Computed values

Q: What does vdW-DF-cx give for Ga6Sb3Se2S [C2/m, monoclinic] (remark: doubtful: it includes the strain energy of another functional's geometry)?
A: The Ga2SbSe–Ga2SbS mixing energy (R-3m endmembers as reference) is 1.151 meV/atom.

Q: What does DFT-PBEsol give for Heusler MnPd2In (under an applied pressure of 10 GPa)?
A: The magnetization M is 1.01 μB per atom.

Q: What does DFT-PBEsol give for InSbV2O8 [P2]?
A: The volume is 19.1 Å³/atom.

Q: What does SCAN+rVV10 give for Si2Ge3C [Imm2, orthorhombic] ([010]–[100] shear strain: +1.5%)?
A: The DOS within ~0.2 eV of E_F is 0.027 states/eV per atom, the E_strain is 0.755 meV/atom and the shearing stress is 0.903 GPa.

Task: estimate the DFT-HSE06 result for AgGa3As2Te2 [P-4m2] (on the lattice of AgAl3As2Te2).
Answer: calculated band gap 0.72 eV

Task: estimate the SevenNet-0 (machine-learned potential) result for In2B2O4SeS [Cm, monoclinic].
Answer: incompressibility 32 GPa

Task: estimate the DFT (LDA) result for Ca2MnO2Cl2 [I4/mmm].
Answer: magnetization M 0.60 μB per atom

Q: What does MACE-MPA-0 (machine-learned potential) give for ZnSc4Zr [P4/mmm] (remark: without LO-TO splitting)?
A: The highest phonon wavenumber at q = 0 (without LO–TO splitting) is 171 cm^-1.

Q: What does PET-OMAD-S (machine-learned potential) give for In3AlP2Sb2 [Cm, monoclinic]?
A: The incompressibility is 54 GPa.

Task: estimate the DFT-r2SCAN result for In4AlN5 [R3m].
Answer: lowest zone-center optical phonon frequency (negative if imaginary) 55.43 cm^-1

Q: What does DFT-PBEsol give for Be2SeTe [I-42d, tetragonal] ((100) in-plane biaxial strain of +1.5%)?
A: The lowest zone-center optical phonon frequency (negative if imaginary) is 109.0 cm^-1, the average electronic part of the relative permittivity is 6.930 and the n_∞ (orientational average) is 2.632.

Q: What does DFT-r2SCAN give for Sc3Ir3Co3Al2In [Imm2]?
A: The DOS within ~0.4 eV of E_F is 0.325 states/eV per atom, the Γ-point frequency of the computational cell's topmost phonon branch is 341.9 cm^-1 and the ScIrCoAl–ScIrCoIn mixing energy (F-43m endmembers as reference) is 4.440 meV/atom.

Task: estimate the r2SCAN+rVV10 result for HgZnS2 [Pna21, orthorhombic] ((001) in-plane biaxial strain of +2%).
Answer: calculated band gap 1.07 eV

Task: estimate the DFT-PBEsol result for CaAuAgGe2 [I-4m2, tetragonal].
Answer: lowest zone-center optical phonon frequency (negative if imaginary) 43.43 cm^-1

Task: estimate the DFT-PBEsol result for Sc2AsSe [P4/mmm, tetragonal].
Answer: Debye temperature from elastic wave velocities 413.4 K

In the lab, VAu4 (I4/m) shows an ordered moment of 1 μB (for V, pulsed-field magnetization).
Q: What does optB88-vdW give for VAu4 [C2/m]?
A: The DOS within ~0.4 eV of E_F is 0.737 states/eV per atom and the largest local magnetic moment (spin contribution) is 1.972 Bohr magnetons.

Task: estimate the DFT-HSE06 result for CaSc2Pt3 [P4/mmm, tetragonal].
Answer: volume 19.0 Å³/atom

Q: What does DFT-PBEsol give for Ni2Ga2Si [C2/m]?
A: The DOS within ~0.4 eV of E_F is 0.279 states/eV per atom and the Γ-point frequency of the computational cell's topmost phonon branch is 378.8 cm^-1.

Task: estimate the HISS+SOC result for Sn3Si5GeC3 [Cm, monoclinic] ((001) in-plane biaxial strain of -1.5%).
Answer: volume 17.4 Å³/atom

Q: What does DSH give for RbCa2TaO5 [Immm, orthorhombic]?
A: The calculated E_g (direct) is 6.423 eV.

Task: estimate the DFT-HSE06 result for Al2Si2S5O [Cm, monoclinic].
Answer: ρ 2.718 g/cm3, mean nearest-neighbor separation 2.018 Å, lattice parameter along the a axis 5.703 Å, lattice parameter b 9.993 Å, cell parameter along the c axis 6.174 Å and interaxial angle β in the conventional cell 95.82 deg

Task: estimate the DFT-PBEsol result for SrRhGeSi2 [I4mm, tetragonal].
Answer: C33 171.2 GPa, C44 50.18 GPa, directionally averaged bare plasma frequency 4.129 eV, ħω_p,ab 3.971 eV, Drude plasma frequency for light polarized along c 4.428 eV and orientationally averaged ρλ figure of merit 17.34 10⁻¹⁶ Ω m²

Task: estimate the DFT-PBEsol result for Be3CdSeTe3 [R3m].
Answer: lowest zone-center optical phonon frequency (negative if imaginary) 32.13 cm^-1

Q: What does SCAN give for YInSe2 [R-3m, rhombohedral] (remark: doubtful: it includes the strain energy of another functional's geometry)?
A: The formation energy per atom is -1.48 eV/atom.